First-principles data

In the lab, unstrained MoSi2 (I4/mmm) shows a volume of 13.42 Å³/atom (diffraction). Calculations on β-MoSi2 [P6222] (-0.5% uniaxial strain along [11-20]) with HSE06 yield a volume of 13.1 Å3/atom.

Calculations on In3AlNAs3 [P3m1] (biaxially strained by +1.2% in the (0001) plane) with TM yield a volume of 23.6 Å3/atom.

With PBEsol+U, we obtain for BaAgAl3 [I4mm] a volume of 22.8 Å3/atom.

Calculations on NiZn13 [C2/m] with GGA-PBEsol yield a volume of 13.7 Å3/atom.